Computed values

At the GGA-PBE level, alpha-MoSi2 (I4/mmm) (+1.5% biaxial strain in the (110) plane) (remark: without LO-TO splitting) shows a highest zone-center phonon frequency of 402 cm⁻¹. Experiment gives unstrained MoSi2 (I4/mmm) a highest zone-centre phonon of 440 cm⁻¹ (Raman scattering).

According to PET-OMat-S (machine-learned potential), ZrMoN<sub>2</sub> (P-3m1, no. 164) (remark: without LO-TO splitting) has a highest zone-center phonon frequency of 529 cm⁻¹.

At the SevenNet-0 (machine-learned potential) level, Cs<sub>2</sub>LiLaF<sub>6</sub> (Fm-3m, no. 225) (remark: without LO-TO splitting) shows a highest zone-center phonon frequency of 427 cm⁻¹.

At the GGA-PBEsol level, Cd5ZnS6 (P3m1) (+0.5% biaxial strain in the (0001) plane) (remark: without LO-TO splitting) shows a highest zone-center phonon frequency of 319 cm⁻¹.

According to revPBE, RbOH (Cmcm, no. 63) (-2% biaxial strain in the (001) plane) (remark: doubtful: it relaxed to a cell whose proportions differ from the given one's by over 8%; without LO-TO splitting) has a highest zone-center phonon frequency of 3607 cm⁻¹.

At the GGA-PBE level, Li<sub>2</sub>ZrTeO<sub>6</sub> (R3, no. 146) (remark: without LO-TO splitting) shows a highest zone-center phonon frequency of 767 cm⁻¹.

According to SevenNet-l3i5 (machine-learned potential), RbAlSiO<sub>4</sub> (P6<sub>3</sub>, no. 173) (remark: without LO-TO splitting) has a highest zone-center phonon frequency of 1059 cm⁻¹.

At the SevenNet-l3i5+D3(BJ) (machine-learned potential) level, CuAlF<sub>4</sub> (Cmmm, no. 65) (at 2 GPa) (remark: without LO-TO splitting) shows a highest zone-center phonon frequency of 647 cm⁻¹.

At the r²SCAN level, In<sub>4</sub>SbP<sub>3</sub> (P-43m, no. 215) (remark: without LO-TO splitting) shows a highest zone-center phonon frequency of 303 cm⁻¹.

According to EAM (force field), FeCo<sub>3</sub>PtNi<sub>3</sub> (P-4m2, no. 115) (remark: without LO-TO splitting) has a highest zone-center phonon frequency of 306 cm⁻¹.

According to GGA-PBEsol, InGaP2 (P3m1) (+1.5% shear strain between [11-20] and [1-100]) (remark: without LO-TO splitting) has a highest zone-center phonon frequency of 353 cm⁻¹. As measured, unstrained InGaP2 (alloy, F-43m) has a highest zone-centre phonon of 372 cm⁻¹ (infrared transmission).

At the DFT-LDA level, SnSiC<sub>2</sub> (P-6m2, no. 187) (on the lattice of GeSiC2) (remark: without LO-TO splitting) shows a highest zone-center phonon frequency of 1179 cm⁻¹.